6H-Ba3InRu2O9: theory against experiment

Volume
- calculated, r2SCAN meta-GGA: 14.11 Å³/atom
- measured: 14.11 Å³/atom (diffraction)